r²SCAN run on orthorhombic MgRhGa (Pnma, no. 62), treated as non-magnetic finished: volume = 16 Å³/atom
GGA-PBE run on hexagonal Zr2Se (P63/mmc, no. 194), treated as non-magnetic finished: volume = 22 Å³/atom; vs lab value: Zr2Se (Pnnm): volume = 19.98 Å³/atom (diffraction)
r²SCAN0 run on cubic rubidium magnesium fluoride finished: volume = 13 Å³/atom
GGA-PBE run on LaNiZn (P-62m) finished: volume = 20 Å³/atom
HSE run on hexagonal YbZnSi (P63/mmc, no. 194) finished: volume = 21 Å³/atom
r²SCAN+rVV10 run on cubic KTl3Cl4 (Im-3m, no. 229) finished: volume = 27 Å³/atom
GGA-PBE run on cubic CoFe2S4 (Fd-3m, no. 227) finished: volume = 15 Å³/atom
r²SCAN run on tetragonal GdRhZn2 (I4/mmm, no. 139) finished: volume = 17 Å³/atom
r²SCAN run on triclinic Cu2O(SeO4) (P-1, no. 2) finished: volume = 13 Å³/atom
HSEsol run on hexagonal KAu3S2 (P63/mmc, no. 194) finished: volume = 33 Å³/atom
r²SCANh run on orthorhombic Ra2ZrTiO6 (Pmm2, no. 25) finished: volume = 14 Å³/atom
GGA-PBE run on RbZnSb (P-6m2) finished: volume = 35 Å³/atom
GGA-PBE run on cubic HfVF6 (Fm-3m, no. 225) finished: volume = 17 Å³/atom; vs lab value: volume = 16.25 Å³/atom (diffraction)
GGA-PBE run on hexagonal Ta3PtB4 (P-6m2, no. 187) finished: volume = 11 Å³/atom
r²SCAN run on hexagonal U2Hf (P6/mmm, no. 191) finished: volume = 21 Å³/atom
r²SCAN run on K2Au7Zn3 (P-6m2) finished: volume = 21 Å³/atom